{"formula": "V2W5Mo5", "sg": "C2/m", "xc": "r²SCAN", "modulus of rigidity [GPa]": 128, "Young's modulus [GPa]": 334}
{"formula": "Cr2TiO5", "sg": "C2/c", "xc": "HSE", "calculated energy gap [eV]": 3.3}
{"formula": "α-Ga4GeO8", "sg": "C2/m", "experiment": "volume = 10.84 Å³/atom (diffraction)", "xc": "r²SCANh", "mean atomic volume [Å³/atom]": 11}
{"formula": "Ba16HfSn7O32", "sg": "C2/m", "xc": "r²SCANh", "ΔH_f [eV atom⁻¹]": -2.7}
{"formula": "Sr3CaTi4O12", "sg": "C2", "xc": "r²SCAN", "depth of the in-gap state of the self-trapped hole [eV]": 1.22, "self-trapping energy of the hole polaron [eV]": 0.30}
{"formula": "Cd3Mo(H2PO3)8·4H2O", "sg": "P1", "xc": "r²SCAN+rVV10", "K_0 [GPa]": 35}
{"formula": "GdPt2In5Sn2", "sg": "I-4m2", "xc": "r²SCAN", "ΔH_f [eV atom⁻¹]": -0.5}
{"formula": "U2Pt2Cd", "sg": "P4/mbm", "xc": "r²SCAN", "density [g cm⁻³]": 14.39, "energy relative to the most stable decomposition products [meV/atom]": -28, "cohesive energy [eV atom⁻¹]": 5.38, "DOS(E_F) [per eV per atom]": 0.90}